Q: What does r²SCAN+rVV10 give for KNaSe in Pnma?
A: The volume is 27 Å³/atom.
When KNaSe (Pnma) is measured, the volume is 28.00 Å³/atom (diffraction).

Task: estimate the HSE06 hybrid DFT result for InAlAs2 in R3m.
Answer: lattice thermal conductivity in its best direction at 300 K by the Boltzmann equation in HSE06 28.73 W/(m K)

Task: estimate the r2SCAN meta-GGA result for Pd2B in Pnnm.
Answer: resistivity at 300 K of a square wire 8 nm wide in r2SCAN, with any correction for spin-orbit coupling 18.0 μΩ cm, Drude lifetime of the electrons at 300 K in r2SCAN, with any correction for spin-orbit coupling 12.8 fs, phonon-limited resistivity at 77 K by Ziman's formula in r2SCAN, with any correction for spin-orbit coupling 2.11 μΩ cm, plasma energy in r2SCAN, with any correction for spin-orbit coupling 5.84 eV, rise of the phonon-limited resistivity with temperature at 300 K in r2SCAN, with any correction for spin-orbit coupling 0.369 % per K and ratio of the highest to the lowest resistivity by direction in r2SCAN, with any correction for spin-orbit coupling 2.96

Q: What does HSE06 hybrid DFT give for CsCa(CO3)F in P-62m?
A: The calculated least direct gap is 6.38 eV.